A neutral Ge vacancy in CuCrGeS4 (space group C2/m) (28-atom cell, from the pure elements) was studied in DFT (PBEsol) (remark: doubtful: it relaxed to a cell whose proportions differ from the given one's by over 8%), where its defect formation energy equals 2.86 eV.
Neutral hydrogen at an interstitial site (H<sub>i</sub>) in MnLi<sub>2</sub>TeO<sub>6</sub> (space group C2) (30-atom cell) was studied in hybrid DFT (HSE06), where its calculated widest gap near the Fermi level equals 3.147 eV, its calculated gap between filled and empty levels equals 3.147 eV, its net spin moment of the cell equals 10 μB and its largest spin moment on one atom equals 3.439 μB.
A nanosheet of SiP (space group R3m) (4 layers) was studied in HSE12, where its calculated band gap equals 1.52 eV. Experimentally, bulk SiP (Cmc21) has a band gap of 1.71 eV.
Within WC, bismuth substituting for germanium (Bi<sub>Ge</sub>) (next to 1 Si and 3 Sn) in SnGe<sub>4</sub>Si (space group P3m1) (1 in 16) (remark: doubtful: it includes the strain energy of another functional's geometry) is found to have a substitution energy of 1.04 eV.
Within r²SCAN+rVV10, Bi_Te (site 4 of 4) in orthorhombic HfSnTe4 (space group Cmc2_1) (1 in every 24 substituted) is found to have a calculated widest gap near the Fermi level of 0.227 eV and a calculated gap between filled and empty levels of 0.000 eV.
Ni<sub>3</sub>RuSiGe (space group Pm) was studied in optB88-vdW (remark: doubtful: it includes the strain energy of another functional's geometry), where its energy of mixing from RuNi3Ge2 and RuNi3Si2 in the Pmc21 structure equals 4.232 meV/atom.
ordered MoAs<sub>0.75</sub>P<sub>0.25</sub> (space group Pm) was studied in DFT (PBEsol), where its volume equals 15.4 Å³/atom.
A neutral Cd vacancy in Cs2CaCd2S4 (space group C2/m) (36-atom cell) was studied in DFT (r2SCAN) (remark: doubtful: the moment doesn't fit the electron count, so bands are partly filled on this k-mesh), where its net spin moment of the cell equals 1.486 μB and its largest spin moment on one atom equals 0.683 μB.
Within hybrid DFT (HSE06), Zn<sub>2</sub>Mg<sub>2</sub>CsAs<sub>3</sub> (space group P-4m2) is found to have a calculated widest gap near the Fermi level of 1.620 eV and a calculated gap between filled and empty levels of 1.620 eV.
A nanosheet of ordered PdTeSe<sub>0.5</sub>S<sub>0.5</sub> (space group P3m1) (3 layers) was studied in HSE06+D3(BJ) (remark: doubtful), where its work function equals 6.23 eV.
A neutral missing tellurium atom (v<sub>Te</sub>) (site 2 of 3) in PtTiSTe<sub>3</sub> (space group P3m1) (24-atom cell, from the pure elements) was studied in r²SCAN+D3(BJ), where its defect formation energy equals 1.53 eV.
Within DFT (PBEsol), In<sub>5</sub>Rh<sub>4</sub>Ir (space group P4/mmm) is found to have a density of states within about 0.2 eV of the Fermi level of 0.353 states/eV per atom, a shear modulus (Hill average) of 68.16 GPa, a Young's modulus (Hill average) of 181.5 GPa, an elastic constant C11 of 269.2 GPa, an elastic constant C12 of 112.7 GPa and an elastic constant C13 of 160.0 GPa.
A neutral Mo vacancy (next to 8 Mo) in TaMo2 (space group P-3m1) (36-atom cell) was studied in hybrid DFT (HSE06), where its density of states within about 0.4 eV of the Fermi level equals 0.514 states/eV per atom.
The (100) face of CuAg<sub>2</sub>SbTe<sub>4</sub> (space group I-42m) (9.3 Å film) was studied in DFT (r2SCAN), where its mean distance to the nearest neighbour equals 2.670 Å, its distance between the film's outermost nuclei equals 9.405 Å and its shortest distance between two atoms equals 2.603 Å.
Within PBEsol+DMFT, tin substituting for sulfur (Sn<sub>S</sub>) in 1T-VS<sub>2</sub> (1 in 18) is found to have a largest lasting moment of a d shell in the paramagnet of 0.859 μB and a largest instantaneous moment of a d shell of 1.962 μB.
Within hybrid DFT (HSE06), manganese substituting for copper (Mn<sub>Cu</sub>) in chalcopyrite CuBS<sub>2</sub> (1 in 8) is found to have a calculated widest gap near the Fermi level of 1.514 eV, a calculated gap between filled and empty levels of 0.607 eV, a net spin moment of the cell of 4 μB and a largest spin moment on one atom of 3.596 μB. In the lab, CuBS2 (I-42d) shows an optical gap of 3.61 eV (at an unstated temperature, by diffuse reflectance, on a powder).
The (110) face of Cr<sub>8</sub>W (space group I4/mmm) (12.1 Å film) was studied in DFT (r2SCAN), where its surface energy equals 3.60 J/m2.
Within r²SCAN+SOC, La2RuAgC (space group P4/mmm) is found to have a density of states within about 0.4 eV of the Fermi level of 0.494 states/eV per atom.
Within DFT (r2SCAN), SrNi2Mg3 (space group P6/mmm) is found to have a bulk modulus of 53 GPa.
Within PET-OMat-S (machine-learned potential), Al<sub>3</sub>RhMg<sub>2</sub> (space group P6<sub>3</sub>/mmc) is found to have an elastic constant C44 of 46.57 GPa, a Poisson's ratio (Hill average) of 0.299, a longitudinal speed of sound in a polycrystal of 6.312 km/s, a transverse speed of sound in a polycrystal of 3.380 km/s and an elastic Debye temperature of 437.5 K.
A nanosheet of PtSSe (space group R-3m) (4 layers) was studied in MS1, where its electron affinity equals 4.97 eV.
The (010) face of ordered Hg<sub>0.5</sub>Zn<sub>0.5</sub>S<sub>0.75</sub>Se<sub>0.25</sub> (space group Cm) (6.0 Å film) was studied in hybrid DFT (HSE06), where its surface energy equals 0.27 J/m2.
A (101)-oriented film of Al<sub>4</sub>Cr (about 12 Å thick ({215} on the underlying tetragonal axes), with Ga for the outermost Al) was studied in DFT (r2SCAN), where its net moment equals 0.59 μB/atom.
The (100) face of Cd<sub>2</sub>RaP<sub>2</sub> (space group I4/mmm) (8.5 Å film) was studied in mTASK, where its electron affinity equals 1.88 eV.